DFT (PBEsol) run on AgScS2 (space group No. 166) (remark: without LO-TO splitting) finished: highest zone-center phonon frequency = 396 cm⁻¹
r2SCAN+SOC run on PdAuAgIn (space group I-4m2), -3.6% biaxial strain in the (100) plane, other dimensions held finished: density of states within about 0.2 eV of the Fermi level = 0.333 states/eV per atom, mean Fermi velocity = 10.49 10⁵ m/s, energy relative to the unstrained cell = 45.15 meV/atom, mean in-plane stress, positive in tension = -12.97 GPa
hybrid DFT (HSE06) run on BaZnO2 (barium zincate) (space group No. 152), -3% uniaxial strain along [1-100], other dimensions held finished: computed smallest direct gap = 4.045 eV, energy relative to the unstrained cell = 6.932 meV/atom, uniaxial stress, positive in tension = -4.493 GPa
DFT (PBEsol) run on Co2SbAsO2 (space group No. 4) (remark: without LO-TO splitting) finished: highest zone-center phonon frequency = 537 cm⁻¹
DFT (PBEsol) run on In3Se2S2 (space group C2/m) finished: density of states within about 0.4 eV of the Fermi level = 0.190 states/eV per atom
PET-OMat-S (machine-learned potential) run on HgNa2Br2I2 (space group No. 1) finished: shear modulus (Hill average) = 2.10 GPa, Young's modulus (Hill average) = 5.61 GPa, Poisson's ratio (Hill average) = 0.335, longitudinal speed of sound in a polycrystal = 1.521 km/s, transverse speed of sound in a polycrystal = 0.757 km/s, elastic Debye temperature = 72.35 K
PBEsol0 run on Rb3BAs2 (space group No. 15), at 4.5 GPa finished: computed smallest direct gap = 3.058 eV
rVV10 run on TiZr2Se4S2 (space group No. 12) finished: formation energy = -1.4 eV per atom
DFT (r2SCAN) run on Al2CuPtAg2 (space group No. 5), on the lattice of Ir2PtCuAl2 finished: density of states within about 0.2 eV of the Fermi level = 0.242 states/eV per atom, Drude plasma energy (mean over directions) = 5.418 eV, resistivity times mean free path, ρλ (mean over directions) = 14.09 10⁻¹⁶ Ω m²
DFT (r2SCAN) run on SrLa2Au (space group P4mm) finished: formation energy = -0.4 eV per atom
hybrid DFT (HSE06) run on NbCrN (space group P4/nmm), +4.5% shear strain between [100] and [001] finished: lowest optical phonon at the zone centre (negative if imaginary) = 146.0 cm⁻¹
hybrid DFT (HSE06) run on CoC2N2S2 (space group No. 12), at 2 GPa finished: largest spin moment on one atom = 2.559 μB [observed: CoC2N2S2 (C2/m) at ambient pressure: ordered moment = 3.018 μB (for Co, 1.5 K, powder neutron diffraction)]
vdW-DF2 run on Ba2CuO2F2 (space group I4/mmm) finished: density of states within about 0.2 eV of the Fermi level = 0.116 states/eV per atom
DFT (r2SCAN) run on Ga3InP3Sb (space group No. 156), at 3 GPa finished: lowest optical phonon at the zone centre (negative if imaginary) = 42.10 cm⁻¹
SevenNet-l3i5 (machine-learned potential) run on Mg3CdZr4Zn4 (space group I4mm) (remark: doubtful: it relaxed to a cell whose proportions differ from the given one's by over 8%) finished: volume = 20 Å³ per atom
DFT (r2SCAN) run on GaInTi2 (space group No. 123), on the lattice of Ti2InAl finished: resistivity times mean free path, ρλ (in the basal plane) = 9.231 10⁻¹⁶ Ω m², resistivity times mean free path, ρλ (along c) = 45.90 10⁻¹⁶ Ω m²
DFT (PBEsol) run on CaCsAt3 (space group No. 194) finished: mean electron effective mass = 0.23 electron masses
DFT (r2SCAN) run on Sn2Pb4S2Te3Se (space group No. 5) finished: mean distance from Se to its 6 nearest neighbours = 3.137 Å, mean distance from Te to its 6 nearest neighbours = 3.219 Å
r2SCAN-L run on Ni2Pt (space group No. 63) finished: density of states within about 0.2 eV of the Fermi level = 1.288 states/eV per atom, spin polarisation near the Fermi level = -76.58 %, largest spin moment on one atom = 0.781 μB
r2SCAN+rVV10 run on Ta4Sr2Pb3Ba3O18 (space group No. 174) finished: volume = 16 Å³ per atom
DFT (PBEsol) run on Al4InP2Sb3 (space group No. 8) finished: volume = 26 Å³ per atom
B1WC run on Ga2S3 (gallium(III) sulfide) (space group No. 44) finished: computed band gap = 2.5 eV [observed: Ga2S3 (monoclinic, Cc): band gap = 3.05 eV (single crystal, 300 K, thermoreflectance)]
DFT (PBEsol) run on Cu2SnS3 (dicopper tin trisulfide) (space group No. 44), -2% biaxial strain in the (001) plane finished: density of states within about 0.2 eV of the Fermi level = 0.061 states/eV per atom, energy relative to the unstrained cell = 4.193 meV/atom, mean in-plane stress, positive in tension = -1.733 GPa
r2SCAN+rVV10 run on MnNaCsTe2 (space group No. 119) finished: largest spin moment on one atom = 4.640 μB
DFT (r2SCAN) run on AgCu3Sc4 (space group No. 229) finished: density of states within about 0.4 eV of the Fermi level = 0.723 states/eV per atom
DFT (PBEsol) run on Zn3BeS4 (space group No. 160), +2.4% uniaxial strain along [1-100] finished: lowest optical phonon at the zone centre (negative if imaginary) = 58.55 cm⁻¹, mean electronic relative permittivity = 5.895, long-wavelength refractive index (mean over directions) = 2.428
B3LYP run on monoclinic Cu2SiS3 finished: computed smallest direct gap = 2.821 eV [observed: band gap = 2.56 eV (powder)]
hybrid DFT (HSE06) run on Ca6SSe3Te2 (space group No. 12) finished: computed band gap = 2.5 eV
hybrid DFT (HSE06) run on GaInNSb (space group No. 31) finished: computed band gap = 0.0 eV
DFT (r2SCAN) run on NiCu2Pt6Co3 (space group No. 12) finished: formation energy = -0.1 eV per atom
PET-OMat-S (machine-learned potential) run on Al2NP (space group No. 156), +1.6% biaxial strain in the (11-20) plane, other dimensions held finished: lowest optical phonon at the zone centre (negative if imaginary) = 147.4 cm⁻¹
hybrid DFT (HSE06) run on LiNbO3-type lithium tantalate, at 5 GPa finished: computed band gap = 5.6 eV [observed: LiTaO3 (R3c) at ambient pressure: band gap = 4.5 eV (UV absorption edge)]